[mBEEF] K2S (space group Fm-3m): average volume per atom = 34.3 Å³/atom [expt.: volume 33.65 Å³/atom (diffraction)]
[SG4] NiSrSeO₆ (space group P312, no. 149): average volume per atom = 12.3 Å³/atom
[r²SCAN+rVV10] BaSrPdGa (space group R3m): average volume per atom = 35.8 Å³/atom
[rVV10] SnZrSSe₃ (space group P3m1, no. 156), at 2 GPa: average volume per atom = 24.6 Å³/atom
[DFT (LDA)] InLaCa₂O (space group P4/mmm, no. 123): average volume per atom = 22.9 Å³/atom
[DFT-r2SCAN] BiCu₂In (space group Pmmn, no. 59): average volume per atom = 19.8 Å³/atom
[DFT-PBEsol] AuLa₂LiO₂Te₂ (space group P-4m2, no. 115): average volume per atom = 20.9 Å³/atom
[DFT-PBEsol] Na4Br3I (space group I-42m): average volume per atom = 36.9 Å³/atom
[DFT-PBEsol] ZnHgCd₂Se₄ (space group Cm, no. 8), (001)-plane biaxial strain: -1.6%: average volume per atom = 26.4 Å³/atom
[DFT-PBEsol] InKCs₂Br₄ (space group P2/m, no. 10), at 3 GPa: average volume per atom = 35.0 Å³/atom
[DFT-PBEsol] CdO (space group R3m), -1% uniaxial strain along [0001]: average volume per atom = 16.1 Å³/atom [expt.: unstrained CdO (Fm-3m): volume 12.95 Å³/atom (diffraction)]
[PET-OMAD-S (machine-learned potential)] CuMgP (space group P-62m, no. 189): average volume per atom = 14.3 Å³/atom
[DFT-r2SCAN] ZrGeO₄ (space group I4₁/amd, no. 141): average volume per atom = 11.8 Å³/atom [expt.: ZrGeO4 (I41/a): volume 10.41 Å³/atom (diffraction)]
[rVV10] MgB₂F₈ (space group C2/m, no. 12): average volume per atom = 11.6 Å³/atom
[PET-OMAD-S (machine-learned potential)] ramsdellite TiO₂, (100)-plane biaxial strain: +1.2%: average volume per atom = 11.5 Å³/atom [expt.: unstrained TiO2 (Pnma): volume 11.43 Å³/atom (diffraction)]
[optPBE-vdW] ZnPdZr₄ (space group Cmmm, no. 65): average volume per atom = 20.5 Å³/atom
[r²SCAN+SOC] η-Sn₄Au (space group Ccce, no. 68): average volume per atom = 25.4 Å³/atom [expt.: Sn4Au (Aea2): volume 24.84 Å³/atom (diffraction)]
[DFT-r2SCAN] Ti₂Ge (space group I4/mmm, no. 139): average volume per atom = 16.2 Å³/atom
[AM05] Ca2P2O7 (space group C2/m): average volume per atom = 13.1 Å³/atom [expt.: Ca2P2O7 (P41): volume 12.27 Å³/atom (diffraction)]
[HISS+SOC] Cd2Zn2S3Te (space group R3m), -2% biaxial strain in the (0001) plane: average volume per atom = 23.6 Å³/atom
[r²SCAN+rVV10] InCu₄Sc (space group F-43m, no. 216), [001] axis strained uniaxially by +0.8%: average volume per atom = 14.2 Å³/atom
[rev-vdW-DF2] hcp Lu, (11-20)-plane biaxial strain: +1%: average volume per atom = 28.1 Å³/atom [expt.: unstrained Lu (P63/mmc): volume 29.69 Å³/atom (diffraction)]
[DFT-HSE06] Zn₂Zr₃Hf (space group P4mm, no. 99): average volume per atom = 20.4 Å³/atom
[r²SCAN+SOC] InGeTe2 (space group R-3m), +0.5% uniaxial strain along [1-100]: average volume per atom = 28.4 Å³/atom